Computed values

Calculations on V2CTe in #194 with PET-MAD-S 1.6 (machine-learned potential) (remark: without LO-TO splitting) yield a maximum zone-center phonon frequency (no LO-TO splitting) of 604 cm^-1.

With r2SCAN, we obtain for Ta2Pt9Ni in P4/mmm (remark: doubtful; without LO-TO splitting) a maximum zone-center phonon frequency (no LO-TO splitting) of 220 cm^-1.

With r2SCAN+D3(BJ), we obtain for carbon ditelluride (CTe2) in #60 (pressure: 0.5 GPa) (remark: without LO-TO splitting) a maximum zone-center phonon frequency (no LO-TO splitting) of 1130 cm^-1.

With PBEsol, we obtain for HgMgTe2 in P63mc (remark: without LO-TO splitting) a maximum zone-center phonon frequency (no LO-TO splitting) of 262 cm^-1.

As measured, CO2 (alpha-CO2 (cubic), Pa-3) has a highest zone-centre phonon of 2344 cm⁻¹ (film, 65 K, infrared transmission spectroscopy). With LDA, we obtain for carbon dioxide (CO2) in #136 (pressure: 2 GPa) (remark: without LO-TO splitting) a maximum zone-center phonon frequency (no LO-TO splitting) of 2443 cm^-1.

Calculations on CoPt2Cu2Al in #42 with EAM (force field) (remark: doubtful: it relaxed to a cell whose proportions differ from the given one's by over 8%; without LO-TO splitting) yield a maximum zone-center phonon frequency (no LO-TO splitting) of 367 cm^-1.

Calculations on NbRu5RhAl5 in #119 with PBEsol (remark: without LO-TO splitting) yield a maximum zone-center phonon frequency (no LO-TO splitting) of 368 cm^-1.

Calculations on KTlCdSnS4 in I222 with PBEsol (remark: without LO-TO splitting) yield a maximum zone-center phonon frequency (no LO-TO splitting) of 342 cm^-1.

With PET-OMat-S (machine-learned potential), we obtain for Ge2Sn7C in Imm2 (remark: without LO-TO splitting) a maximum zone-center phonon frequency (no LO-TO splitting) of 348 cm^-1.

Calculations on SrGeSb2O8 in #12 with PBEsol (remark: without LO-TO splitting) yield a maximum zone-center phonon frequency (no LO-TO splitting) of 804 cm^-1.

Calculations on ZrNiGe2 in #129 with MACE-MPA-0 (machine-learned potential) (remark: without LO-TO splitting) yield a maximum zone-center phonon frequency (no LO-TO splitting) of 260 cm^-1.

With r2SCAN, we obtain for a 2D sheet of GeSeTe (under an in-plane biaxial strain of +1%) (remark: without LO-TO splitting) a maximum zone-center phonon frequency (no LO-TO splitting) of 242 cm^-1.

Calculations on CsLaPb2O6 in #123 with SevenNet-0 (machine-learned potential) (remark: without LO-TO splitting) yield a maximum zone-center phonon frequency (no LO-TO splitting) of 534 cm^-1.

Calculations on Pb5Sn3 in P4/mmm with PET-OMat-S (machine-learned potential) (remark: without LO-TO splitting) yield a maximum zone-center phonon frequency (no LO-TO splitting) of 94 cm^-1.

Calculations on thallium hexachlorostannate (Tl2SnCl6) in #225 ((001) in-plane biaxial strain of +1.5%) with PBEsol (remark: without LO-TO splitting) yield a maximum zone-center phonon frequency (no LO-TO splitting) of 309 cm^-1.

Calculations on Ga2BN3 in #44 (pressure: 10 GPa) with r2SCAN (remark: without LO-TO splitting) yield a maximum zone-center phonon frequency (no LO-TO splitting) of 948 cm^-1.

Calculations on HfZrTi2N4 in R3m with PET-OMat-S (machine-learned potential) (remark: without LO-TO splitting) yield a maximum zone-center phonon frequency (no LO-TO splitting) of 550 cm^-1.

Calculations on AuAg4NiSn2 in Amm2 with SevenNet-0 (machine-learned potential) (remark: without LO-TO splitting) yield a maximum zone-center phonon frequency (no LO-TO splitting) of 156 cm^-1.

Calculations on Fe7Al2 in #164 with MEAM (force field) (remark: without LO-TO splitting) yield a maximum zone-center phonon frequency (no LO-TO splitting) of 348 cm^-1.

With MACE-MPA-0 (machine-learned potential), we obtain for Cu5Si in P-62m (remark: without LO-TO splitting) a maximum zone-center phonon frequency (no LO-TO splitting) of 278 cm^-1.

With SevenNet-0 (machine-learned potential), we obtain for Ag2AlBiO4 in #10 (remark: without LO-TO splitting) a maximum zone-center phonon frequency (no LO-TO splitting) of 579 cm^-1.

Calculations on TaMo6Cr in #65 with SevenNet-0 (machine-learned potential) (remark: without LO-TO splitting) yield a maximum zone-center phonon frequency (no LO-TO splitting) of 195 cm^-1.

With SevenNet-l3i5 (machine-learned potential), we obtain for Fe6GaSn in #187 (remark: without LO-TO splitting) a maximum zone-center phonon frequency (no LO-TO splitting) of 236 cm^-1.

Calculations on PbHgZn2Te4 in #156 with PET-MAD-S 1.6 (machine-learned potential) (remark: without LO-TO splitting) yield a maximum zone-center phonon frequency (no LO-TO splitting) of 170 cm^-1.

With r2SCAN, we obtain for CsKHgPb in #40 (remark: without LO-TO splitting) a maximum zone-center phonon frequency (no LO-TO splitting) of 134 cm^-1.

With MACE-MPA-0 (machine-learned potential), we obtain for Ag2NiCu2Al5 in #8 (remark: without LO-TO splitting) a maximum zone-center phonon frequency (no LO-TO splitting) of 357 cm^-1.

With PBEsol, we obtain for cadmium metastannate (CdSnO3) in #155 (lattice fixed to that of ZnSnO3) (remark: without LO-TO splitting) a maximum zone-center phonon frequency (no LO-TO splitting) of 739 cm^-1.

With PBEsol, we obtain for Zn2Al2SiGeO8F2 in C2 (remark: without LO-TO splitting) a maximum zone-center phonon frequency (no LO-TO splitting) of 926 cm^-1.

Calculations on Cd6InSb in #139 with r2SCAN (remark: without LO-TO splitting) yield a maximum zone-center phonon frequency (no LO-TO splitting) of 173 cm^-1.

With SevenNet-0 (machine-learned potential), we obtain for Ba5Bi2O2 in #123 (remark: without LO-TO splitting) a maximum zone-center phonon frequency (no LO-TO splitting) of 292 cm^-1.

With HSE06, we obtain for HfPdCdAl in #216 (remark: without LO-TO splitting) a maximum zone-center phonon frequency (no LO-TO splitting) of 214 cm^-1.

With HSE06, we obtain for MgZrIn in #129 (remark: without LO-TO splitting) a maximum zone-center phonon frequency (no LO-TO splitting) of 215 cm^-1.